Simulation summary

Formula; Space group; System; experiment; Functional; Remark; Result
PbGe2SiO8; P2; on the lattice of SnGe2SiO8; -; SCAN; doubtful; hole effective mass (harmonic mean over directions) 2.499 m_0
gamma-Si3N4; No. 227; -1.6% biaxial strain in the (110) plane; unstrained Si3N4 (P63/m): volume 10.39 Å³/atom (200 K, diffraction); PET-OMAD-S (machine-learned potential); -; average volume per atom 8.1 Å³ per atom
trigonal Zn4CuMgO6; No. 156; -1.5% biaxial strain in the (0001) plane; -; MACE-MPA-0 (machine-learned potential); -; average volume per atom 12.1 Å³ per atom
tetragonal Ag4Na4Se2TeS; No. 107; +0.8% uniaxial strain along [100]; -; DFT (LDA); -; "unit-cell edge length c 14.16 Å; crystal density 5.644 g/cm^3; mean nearest-neighbor separation 2.767 Å; minimum distance from Ag to its nearest neighbors 2.647 Å; maximum first-shell Ag–neighbour separation r_max 3.272 Å; average strain perpendicular to the loading direction -0.257 %"
trigonal Al2YScO6; No. 164; at 10 GPa; -; DFT (LDA); doubtful; electron effective mass m* 1.08 m_0
ZrWO5; Pmn21; +3.6% biaxial strain in the (010) plane; -; DFT-PBEsol; doubtful: the gap is so narrow that the bands may be crossed or inverted; calculated band gap 0.11 eV
orthorhombic BiInAuCo; No. 31; -; -; DFT (r2SCAN); -; average volume per atom 20.5 Å³ per atom
beta-AlLiH4; -; -1% uniaxial strain along [001]; unstrained AlLiH4 (phase not stated): density 0.917 g/cm³ (298 K, monoclinic); DFT-PBEsol; -; "unit-cell edge length a 4.513 Å; unit-cell edge length c 9.838 Å; crystal density 1.258 g/cm^3; mean nearest-neighbor separation 1.714 Å; minimum distance from Li to its nearest neighbors 2.019 Å; maximum first-shell Li–neighbour separation r_max 2.097 Å"
GeSe; -; sheet; -; HSE03; -; E_vac − E_CBM 3.21 eV
ZrVS4; -; sheet; -; DFT-PBEsol; -; "DOS near EF (about ±0.2 eV) 0.533 states/eV per atom; spin polarisation near the Fermi level 69.55 %; maximum atom-resolved spin moment 0.890 μB"
monoclinic SnGeSiN4; No. 8; -; -; DFT-PBEsol; -; calculated band gap 1.11 eV
GdGa3B3; R3m; -; -; PW91; -; net spin moment 1.06 μB per atom
rhombohedral B6AlSb7; No. 146; -; -; BLYP; -; electron effective mass m* 0.36 m_0
monoclinic Mo2W2S5Se3; No. 6; -1.2% uniaxial strain along [100]; -; GFN1-xTB (tight binding); -; "hole effective mass (harmonic mean over directions) 1.021 m_0; energy difference ΔE with respect to the unstrained lattice 1.326 meV atom⁻¹; stress along the uniaxial loading direction (positive for tension) -1.989 GPa"
rhombohedral NbNaO3; No. 160; +0.75% biaxial strain in the (0001) plane; unstrained NbNaO3 (Pbcm): volume 11.88 Å³/atom (diffraction); PW91; -; average volume per atom 12.8 Å³ per atom
TiZrN2; P-6m2; -; -; DFT-PBEsol; -; average volume per atom 10.8 Å³ per atom